DFT results

PBE gives VTaN2 (space group Pmm2, orthorhombic) (remark: without LO-TO splitting) a maximum zone-center phonon frequency (no LO-TO splitting) of 628 1/cm.
MACE-MPA-0 (machine-learned potential) gives Cu2MgO4 (space group Fd-3m, cubic) a relative total energy (I41/a phase taken as zero) of 94.78 meV per atom.
PBEsol gives NbPbO3 (space group Pm-3m, cubic) a lattice parameter along the a axis of 4.039 angstrom, a crystal density of 8.773 g/cm3, an average nearest-neighbour interatomic distance of 2.187 angstrom, a minimum first-shell distance around O of 2.019 angstrom and a largest O–ligand distance in the first coordination shell of 2.019 angstrom.
SevenNet-0+D3(BJ) (machine-learned potential) gives tetragonal TiBaO3 (space group P4mm, tetragonal) (uniaxial strain ∥ [001]: +2.4%) an average volume per atom of 13 Å3/atom. Experiment gives unstrained TiBaO3 (P4mm) a volume of 12.85 Å³/atom (diffraction).
HSE06 gives HgCu2SiS4 (space group I-4, tetragonal) a calculated Eg of 1.8 eV.
GW (G0W0 from PBEsol) gives wurtzite CuH ((10-10) plane strained biaxially by -2%) a calculated smallest direct gap of 1.623 eV.
r²SCAN gives HfTi3Si4 (space group Pmmm) (+1.5% biaxial strain in the (001) plane) a largest Hf–ligand distance in the first coordination shell of 2.904 angstrom and a strain component in the direction normal to (001) of -1.238 %.
PBE predicts that Ca2Fe5B4 (space group Fmmm) has a formation energy from the elements of -0.2 eV per atom.